Simulation summary

When MgLa2SiO6 (I4/m) is calculated with MACE-MPA-0 (machine-learned potential), the formation energy per atom is -3.3 eV per atom. When a neutral Zr vacancy (8-fold site) in Zr5Sn3S (P63/mcm) (36-atom cell, from the pure elements) is calculated with r²SCAN, the ΔEf is 2.7 eV. When the (111) surface of Cl6Rb2Re (#225) (d_slab = 17.2 Å) is calculated with HSE06 (remark: not the ground state), the E_vac − E_CBM is 3.5 eV. When MoSe8TaW2 (#187) is calculated with r²SCAN+rVV10, the N(E) within ~0.4 eV of EF is 0.205 states/eV per atom. We ran HSE06 on Lu4O7S (#8) and found that its bulk modulus B0 is 113 GPa. We ran r²SCAN on the (101) surface of W2B (ditungsten boride) (#140) (d_slab = 5.4 Å) and found that its E_vac − EF is 4.2 eV. We ran LDA on the (100) surface of P2RhRuSr (#119) (d_slab = 3.9 Å) (remark: doubtful) and found that its N(E) within ~0.2 eV of EF is 0.669 states/eV per atom. We ran PBEsol on Au2Co4Mn2N (#139) and found that its N(E) within ~0.4 eV of EF is 0.866 states/eV per atom, its spin polarisation of the electronic states near the Fermi level is -14.48 % and its maximum local spin moment is 2.608 μB. We ran HISS on the (100) surface of S5TeZn6 (#5) (d_slab = 5.8 Å) and found that its E_vac − E_CBM is 3.2 eV. We ran r²SCAN+rVV10 on PdTe6V2 (#12) and found that its net magnetic moment μ is 0.4 Bohr magnetons per atom. We ran PBEsol on Cl8Hg2K2Pd (#12) and found that its formation energy per atom is -1.1 eV per atom. When PbHfO3 (lead hafnate) (#12) is calculated with rev-vdW-DF2, the calculated band-gap energy is 2.3 eV. In experiments on PbHfO3 (perovskite, Pbam), the band gap is 3.4 eV (optical measurement). When a neutral Pt-on-Nb antisite defect (Pt_{Nb}) (site 2 of 5) in Nb14PtV (#123) (32-site supercell, all Δμ = 0 relative to the elemental phases) is calculated with r²SCAN+D3(BJ), the ΔEf is -1.6 eV. We ran HSE06 on the (11-20) surface of Cd3ZnS2Te2 (P3m1) (6.4 Å film) and found that its calculated band-gap energy is 2.6 eV. We ran r²SCAN+rVV10 on the (101) surface of La3Zn2 (I4/mmm) (11.0 Å film) and found that its calculated band-gap energy is 0.0 eV. We ran PBEsol on a neutral In monovacancy (V_{In}) (next to 8 In and 4 Sc) in In3Sc2 (#83) (30-atom host supercell, Sc-rich regime) and found that its ΔEf is 0.2 eV.